Simulation summary

At the GGA-PBE level, a nanosheet of SnSSe (remark: doubtful) shows an ionisation energy of 6.41 eV.
According to rev-vdW-DF2, ZnO in No. 123 (remark: doubtful) has a lattice parameter c of 3.571 angstrom.
At the revPBE level, AgW in No. 65 (under 7.5 GPa pressure) shows a calculated E_gap of 0.00 eV.
At the GGA-PBEsol level, InSc2BN4 in No. 166 shows a hole eff. mass (directional harmonic avg.) of 0.706 mₑ.
According to DFT-LDA, NbLi8O6 in No. 148 has a calculated E_gap of 0.00 eV.
At the HSE06@PBE level, ZrSnGe2O8 in No. 25 shows a calculated E_gap of 2.28 eV.
At the HSEsol level, ordered Sn0.2Si0.8C in No. 119 (under 10 GPa pressure) shows a calculated E_gap of 1.89 eV.
According to GGA-PBEsol, BiGa in No. 123 (at the lattice parameters of GaSb) has an electronic density of states near the Fermi level (within about 0.2 eV) of 0.445 states/eV per atom and an average Fermi velocity of 11.10 10⁵ m/s.
According to PBE+D3(BJ)-ATM, ScOBiS2 in No. 129 (remark: doubtful: the k-points may have missed a band edge, or a crossing of bands) has a calculated E_gap of 0.84 eV.
According to r2SCAN meta-GGA, Ga2S2Se in P-3m1 (at 1.5 GPa) has an electronic density of states near the Fermi level (within about 0.2 eV) of 0.322 states/eV per atom.
According to PBE0@PBE, Ge4SSe2Te in Pm (-2% uniaxial strain along [010]) has a calculated E_gap of 1.58 eV.
At the PBE0@PBE level, gamma-Ge3N4 in Fd-3m (at 6 GPa) shows a calculated E_gap of 4.17 eV.
At the GGA-PBEsol level, Ga3AlPAs3 in R3m (+1% biaxial strain in the (0001) plane) shows an effective mass of electrons of 0.06 mₑ.
According to GGA-PBE, Al2CS in No. 160 (uniaxial strain ε = +0.5% along [1-100]) (remark: without LO-TO splitting) has a maximum zone-center phonon frequency (no LO-TO splitting) of 718 cm-1.
At the r2SCAN meta-GGA level, Ni4PtMn2Fe in No. 99 shows a net spin moment of 1.72 Bohr magnetons per atom.
According to DFT-LDA, B2 AlCo has an elastic modulus C44 of 157.3 GPa, a ν (Hill average) of 0.252, an isotropic aggregate V_P of 7.565 km s⁻¹, a polycrystalline transverse sound velocity of 4.359 km s⁻¹ and a θ_D from the mean sound velocity of 648.7 K. Experimentally, it has a Debye temperature of 630 K (calorimetric, adiabatic low-temperature calorimetry).
At the GGA-PBE level, SrRuO3 in Pnma (-2.4% biaxial strain in the (100) plane) shows an electronic density of states near the Fermi level (within about 0.4 eV) of 0.806 states/eV per atom.
At the DFT-LDA level, a sheet of Bi2Se2Te shows a lowest q = 0 optical phonon frequency ν_opt (minus sign if imaginary) of 43.77 cm-1.
According to vdW-DF-C09, Pb2Ge2C in No. 8 (at the lattice parameters of Sn2Ge2C) (remark: doubtful) has an electronic density of states near the Fermi level (within about 0.2 eV) of 0.266 states/eV per atom.
At the GGA-PBEsol level, NbZrPb2O6 in No. 123 (+3% [110] uniaxial strain, lateral dimensions fixed) (remark: doubtful) shows an energy relative to the unstrained structure of 9.123 meV/atom.
According to GGA-PBEsol, WFeZn2 in P4/mmm has a crystal density of 11.41 g/cc, a mean nearest-neighbour distance of 2.610 angstrom, a lattice constant a of 2.610 angstrom, a lattice parameter c of 7.916 angstrom and an average nearest-neighbor distance at the 14-coordinate W site of 2.873 angstrom.
According to GGA-PBEsol, WO3 in P4/nmm (remark: without LO-TO splitting) has a maximum zone-center phonon frequency (no LO-TO splitting) of 1035 cm-1.
At the r2SCAN meta-GGA level, VMoSe4 in No. 187 (at the lattice parameters of MoVS4) shows an electronic density of states near the Fermi level (within about 0.2 eV) of 0.181 states/eV per atom, a near-E_F spin polarization of -44.42 % and a largest on-site spin moment of 0.878 μB.
According to MACE-MPA-0 (machine-learned potential), CeCsO2 in No. 123 (remark: doubtful: it relaxed to a cell whose proportions differ from the given one's by over 8%; without LO-TO splitting) has a maximum zone-center phonon frequency (no LO-TO splitting) of 325 cm-1.
At the GGA-PBE level, rhombohedral Bi in R-3m shows a lattice constant a of 4.586 angstrom, a lattice parameter c of 12.13 angstrom, a crystal density of 9.426 g/cc and a mean nearest-neighbour distance of 3.108 angstrom. Measurements on Bi (R-3m) find a = 4.546, c = 11.862 Å (trigonal) and a density of 9.8 g/cm³ (A7, 293 K).
At the GGA-PBEsol level, CoCd3O4 in Pm shows a formation energy from the elements of -0.88 eV per atom.
At the MACE-MPA-0 (machine-learned potential) level, CdZnS2 in P-4m2 (-3% uniaxial strain along [100]) shows an energy relative to the unstrained structure of 4.436 meV/atom and a stress along the uniaxial loading direction (positive for tension) of -2.064 GPa.
At the GFN1-xTB (tight binding) level, wurtzite InAs (remark: without LO-TO splitting) shows a maximum zone-center phonon frequency (no LO-TO splitting) of 232 cm-1. In experiments on InAs (P63mc), the highest zone-centre phonon is 217.2 cm⁻¹ (nanostructure, 78 K, Raman scattering).
At the GGA-PBEsol level, SnGe5N8 in Pm (-3.6% biaxial strain in the (001) plane) shows an atomic volume of 12.4 Å³ per atom.
At the GGA-PBE level, CoBi2GeO6 in R3 (-0.75% biaxial strain in the (0001) plane) shows an electronic density of states near the Fermi level (within about 0.2 eV) of 0.601 states/eV per atom, a near-E_F spin polarization of -99.99 % and a largest on-site spin moment of 2.484 μB.
According to GGA-PBE, a nanosheet of ordered AlTe0.25Se0.25S0.5 (remark: doubtful) has an ionisation energy of 5.40 eV.
According to HSE06@PBE, chalcopyrite AgGaS2 in I-42d (+1% biaxial strain in the (001) plane) has a calculated minimum direct band gap of 2.123 eV. When unstrained AgGaS2 (I-42d) is measured, the band gap is 2.7 eV (77 K, photoluminescence excitation).